Calculated properties

formula  symmetry  system  experimental value  functional  remark  result
ordered Mg₀.₂Zn₀.₈O  No. 156  -  -  DFT-r2SCAN  or more  hole effective mass in the heaviest direction 50 m_0
PbNi₆Mn₂Te₃O₁₈  No. 176  (0001)-oriented surface  -  r²SCAN+U  may be polar  surface energy σ 1.31 J/m²
ordered Ag₂ZnSn₀.₁₂₅Si₀.₈₇₅O₄  No. 1  -  -  DFT-r2SCAN  -  total magnetic moment per atom 0.00 μ_B/atom
cubic antiperovskite La₃AlN  -  -  -  a learned potential, at 300 K with vibrations, on a structure that the potential relaxed and DFT didn't  -  volume at 300 K from a machine-learned potential including vibrational effects 26.36 A^3/atom
Ne₆₃Cu  No. 225  -  -  rev-vdW-DF2  the magnetic order is undecided  largest atom-resolved magnetic moment 0.57 μ_B; μ_0M_s 0.01 T
Li₃FeCr₂O₆  No. 12  -  -  DFT-r2SCAN  -  cell volume per atom 8.8 A^3/atom
Ca₃Ni₂Ga₉  No. 71  -  -  DFT-r2SCAN  -  formation energy from the elements -0.48 eV per atom
La₂Pd₂Al  No. 15  (1 1 1̄)-oriented surface  -  DFT-r2SCAN  -  surface energy σ 1.08 J/m²
Nd3SbTe2  Immm  interstitial Be  -  r²SCAN+rVV10  4f moments left out  E_b of one added Be atom -2.04 eV; V(host + one Be atom) − V(host) 5.9 Å³; net cell magnetic moment change ΔM for one added Be atom 0.00 μ_B
chalcopyrite MgSnAs2  I-42d  -  -  HSE06+D3  -  total magnetic moment per atom 0.00 μ_B/atom
Mg₃ZrCu₈  No. 156  -  -  DFT-r2SCAN  -  formation energy from the elements -0.14 eV per atom
Na₂Zn₃  No. 71  -  -  DFT-r2SCAN  -  total magnetic moment per atom 0.00 μ_B/atom
ordered MgSn₀.₅Ge₀.₅P₂  No. 82  carriers: electrons  -  HSE06 with spin-orbit coupling where it matters  -  conduction-band effective mass 0.43 m_0
YNiGa2  Cmcm  (021) surface, no spin  -  DFT-r2SCAN  -  surface energy σ 1.45 J/m²
PbCu2O2  C2/c  -  volume = 15.08 Å³/atom (diffraction)  DFT-HSE06  -  cell volume per atom 15.5 A^3/atom
V₅Si  No. 65  (1 0 0)-oriented surface  -  DFT-r2SCAN  -  surface energy σ 2.53 J/m²
CoSbTe  No. 10  -  CoSbTe (marcasite type, Pnnm): density = 8.11 g/cm³ (298 K, X-ray density)  r²SCAN+rVV10  -  D_calc 8.25 g/cc; formation energy ΔE_cp relative to the most competing phases 41 meV per atom; energy of cohesion 3.59 eV per atom; density of states at the Fermi level 0.22 per eV per atom
Ta₃ZnN  No. 63  neutral N vacancy  -  DFT-r2SCAN  -  change in total supercell magnetisation on introducing a vacancy 0.00 μ_B
m-Ni₄B₃  -  (1 1 0)-oriented surface, spin-paired calculation  -  RPBE  -  surface energy σ 1.77 J/m²
LaRu2Si2N  I4/mmm  (001) surface  -  DFT-r2SCAN  -  surface energy σ 1.49 J/m²
ZrNiAu  No. 107  -  -  DFT-r2SCAN  -  D_calc 11.60 g/cc; formation energy ΔE_cp relative to the most competing phases 39 meV per atom; energy of cohesion 5.11 eV per atom; density of states at the Fermi level 0.39 per eV per atom
ThOS  P4/nmm  -  -  DFT-r2SCAN  no self-trapped carrier was found  hole self-trapping energy 0.00 eV
In2Se3  P1  no spin  In2Se3 (phase not stated): density = 5.7 g/cm³, cohesive energy = 3.05 eV per atom (heats of formation)  r²SCAN+rVV10  -  D_calc 5.87 g/cc; energy of cohesion 3.35 eV per atom
Sc₄SbTe₃  No. 194  -  -  DFT-r2SCAN  -  surface energy weighted by Wulff facet area fractions 0.78 J/m²; surface area fraction of the dominant form on the equilibrium crystal shape 45 %; flatness of the Wulff polyhedron 1; degree of elongation of the equilibrium particle shape 1.12; degree of sphericity of the equilibrium crystal habit 0.94; 5 nm particle formation energy -1.152 eV per atom